C6H8N2O2 in P21/c, monoclinic (P = 4 GPa) was studied in r²SCAN+D3(BJ), where its volume equals 7.2 Å³ per atom. In the lab, C6H8N2O2 (P21/c) at ambient pressure shows a volume of 9.13 Å³/atom (100 K, diffraction).

Within GLLB-SC, Bi4P2Se3 in P-3m1, trigonal (in the unit cell of Bi4As2Se3) is found to have a calculated smallest direct gap of 0.953 eV.

Within DFT-r2SCAN, Cd2WNbN4 in P-6m2 is found to have a reflectance at 589 nm of 33.91 %, a refractive index at 589 nm of 3.409, an extinction coefficient at 589 nm of 1.092, a refractive index at 193 nm of 2.697 and an extinction coefficient at 193 nm of 2.350.

Within DFT-HSE06, MgB2Te4 in I4/m, tetragonal is found to have a calculated smallest direct gap of 0.821 eV and a hole mass (harmonic mean over directions) of 0.394 m_e.

Co3AgCu2Au2 in R3m was studied in DFT-r2SCAN (remark: doubtful: it includes the strain energy of another functional's geometry), where its formation energy equals 0.19 eV per atom.

Hg2TlKSb2 in P-3m1, trigonal was studied in DFT-PBEsol (remark: without LO-TO splitting), where its highest zone-center phonon equals 137 cm⁻¹.

In2Pt12ZrHf in I4/mmm, tetragonal ((110) in-plane biaxial strain of +3%) was studied in DFT-r2SCAN, where its strain normal to the (110) plane equals -3.592 %.

Within DFT (LDA), Ruddlesden-Popper Ba2ZrO4 in I4/mmm (+2% uniaxial strain along [001]) is found to have a volume of 16.3 Å³ per atom. Experimentally, unstrained Ba2ZrO4 (I4/mmm) has a volume of 17.16 Å³/atom (diffraction).

Ag5LaSe4 in C2/m, monoclinic ((100) in-plane biaxial strain of +0.8%) was studied in MACE-MPA-0 (machine-learned potential), where its volume equals 25.2 Å³ per atom.

Within r²SCAN+D3(BJ), Cd2SeO in P-4m2 is found to have a volume of 21.1 Å³ per atom.

Within r²SCAN+D3(BJ), Hf4ZrSSe9 in Cm is found to have a volume of 24.9 Å³ per atom.

VMnKF6 in P312, trigonal ((0001) in-plane biaxial strain of -3%) was studied in DFT-HSE06, where its largest spin moment on one atom equals 4.641 μB, its energy relative to the unstrained cell equals 9.335 meV/atom and its mean in-plane stress, positive in tension equals -2.869 GPa.

Within DFT-PBEsol, Ti2Cr2C3N in R-3m is found to have an elastic constant C33 of 561.1 GPa, an elastic constant C44 of 189.1 GPa, a Poisson's ratio (Hill average) of 0.250, a longitudinal speed of sound in a polycrystal of 9.848 km/s, a transverse speed of sound in a polycrystal of 5.684 km/s and an elastic Debye temperature of 908.9 K.

TiBr2Cl in Amm2, orthorhombic (in the unit cell of ZrBr2Cl) was studied in HSE06+D3, where its calculated smallest direct gap equals 1.837 eV.

HfNbSiGe in P21/m was studied in optB88-vdW, where its calculated band gap equals 0.00 eV.

Within DFT-PBEsol, LiTiCoSn in F-43m is found to have a formation energy of -0.47 eV per atom.